First-principles data

## MgTi$_3$N$_2$ [#194]
DFT (PBEsol) results
energy of formation: -1.3 eV/atom

## 15R-ZnS, +1.5% biaxial strain in the (0001) plane
Stillinger-Weber (force field) results
volume: 20 Å³/atom
measured: unstrained ZnS (15-layer polytype, R3m): volume = 19.85 Å³/atom (diffraction)